First-principles data

L10 FeNi (P4/mmm), +1% (110) biaxial strain | PET-OMat-S (machine-learned potential) | atomic volume: 11.3 Å³ per atom [observed: unstrained FeNi (P4/mmm): volume 11.49 Å³/atom (diffraction)]
PdAuSn8 (C222), -0.75% biaxial strain in the (001) plane | PET-MAD-S 1.6 (machine-learned potential) | atomic volume: 24.7 Å³ per atom
WReS2Se2 (P-6m2) | PBE+D3(BJ) | atomic volume: 18.8 Å³ per atom
β-Ta (P42/mnm) | GGA-PBEsol | atomic volume: 18.1 Å³ per atom [observed: Ta (P-421m): volume 18.44 Å³/atom (295 K, diffraction)]
hexagonal MoS8W3 (P-6m2) | PBE+D3(BJ) | atomic volume: 17.4 Å³ per atom
trigonal AlGaN2 (P3m1) | r²SCAN | atomic volume: 10.9 Å³ per atom
tetragonal HfO8Ti3 (P-4m2), -1% (100) biaxial strain | GGA-PBEsol | atomic volume: 11.8 Å³ per atom
GeSi4C5 (Cm), at 4 GPa | GGA-PBE | atomic volume: 10.7 Å³ per atom
tetragonal zirconium orthogermanate (ZrGeO4) (P-4m2) | MACE-MPA-0 (machine-learned potential) | atomic volume: 11.0 Å³ per atom [observed: ZrGeO4 (I41/a): volume 10.41 Å³/atom (diffraction)]
Zr2Si (R-3m) | GGA-PBE | atomic volume: 21.7 Å³ per atom [observed: Zr2Si (I4/mcm): volume 19.29 Å³/atom (diffraction)]
V2S5 (Cmmm), started as Cmmm | PET-OMat-S (machine-learned potential) | atomic volume: 22.0 Å³ per atom
trigonal Al2Cu (P-3m1) | PET-OMAD-S (machine-learned potential) | atomic volume: 14.3 Å³ per atom [observed: Al2Cu (I4/mcm): volume 14.96 Å³/atom (diffraction)]